Calculated properties

formula & space group & case & theory & remark & result & observed \\
\hline
NiCu4 & R-3m & - & DFT (PBEsol) & - & N(E) within ~0.2 eV of E$_{F}$ 0.471 states/eV per atom & - \\
MgZnSe$_{2}$ (magnesium zinc selenide) & - & (11$\bar{2}$0) slab, roughly 10 angstroms thick & HSE06@PBE & - & calculated smallest direct gap 3.269 eV & - \\
NbRu2Al & P4/mmm & (110) surface, 6.5 Å film & DFT (PBE) & doubtful: it includes the strain energy of another functional's geometry & specific surface energy 2.22 J m⁻² & - \\
Fe2PtPd & Pmmm & - & DFT (PBE) & - & magnetic moment per atom 1.62 μB/atom & - \\
intermetallic Hf$_{2}$Au & I4/mmm & (110) surface plane, 4.5-Å-thick slab & WC & doubtful: it includes the strain energy of another functional's geometry & specific surface energy 2.01 J m⁻² & - \\
1T-TiSSe & P3m1 & free-standing 2D crystal, layer number N = 1 & r2SCAN+SOC & - & electron work function 5.52 eV & - \\
orthorhombic BiIr2NbS8 (bismuth iridium niobium sulfide) & Pmn21 & 2D slab, 2 layers & PBE+D3(BJ) & - & cleavage energy E$_{cl}$ 0.46 J m⁻² & - \\
alpha-cristobalite GeO2 & P41212 & - & PET-OMAD-S (machine-learned potential) & - & V/N 14.8 Å³ per atom & GeO2 (P42/mnm): volume = 9.20 Å³/atom (diffraction) \\
SiGe & P3m1 & B$_\text{Si}$ center (site 2 of 6), 1 in every 18 substituted & DFT (PBEsol) & - & a-axis length 3.891 angstrom; length of lattice vector c 19.12 angstrom; average nearest-neighbor distance at the 4-coordinate dopant site 2.104 angstrom; ΔV/V (per-atom volumes) -2.519 % & - \\
Ga$_{2}$AlAs$_{3}$ (gallium aluminum arsenide) & P2$_{1}$ & neutral V$_\text{Ga}$ center (site 1 of 2), vs. pure elements, 24 atoms/cell & r2SCAN meta-GGA & doubtful & defect formation energy 3.72 eV & - \\
TiMoN2 & P3m1 & - & DFT (PBEsol) & - & N(E) within ~0.4 eV of E$_{F}$ 0.489 states/eV per atom & - \\
GaS (gallium sulfide) & P6$_{3}$mc & free-standing 2D crystal, 2 ML & PBE+D3(BJ) & - & CBM effective mass 0.49 m₀ & - \\
RbCuO (rubidium copper oxide) & I4/mmm & N$_\text{O}$ center, dopant: N, 25% & DFT (PBEsol) & - & a-axis length 9.459 angstrom; length of lattice vector c 5.801 angstrom; average nearest-neighbor distance at the 2-coordinate dopant site 1.784 angstrom; ΔV/V (per-atom volumes) 2.282 % & - \\
Ba$_{4}$HF$_{3}$Cl$_{4}$ & I$\bar{4}$2m & - & PET-MAD-S 1.6 (machine-learned potential) & - & E$_{f}$ -3.22 eV atom⁻¹ & - \\
RbNiCl$_{3}$ (rubidium nickel chloride) & P6$_{3}$/mmc & neutral V$_\text{Rb}$ center, vs. pure elements, 30 atoms/cell & DFT (PBEsol) & - & defect formation energy 3.95 eV & - \\
InAl$_{3}$As$_{4}$ (indium aluminum arsenide) & Cm & (010) surface plane, 10.2-Å-thick slab & DFT (PBEsol) & - & IP 5.32 eV & - \\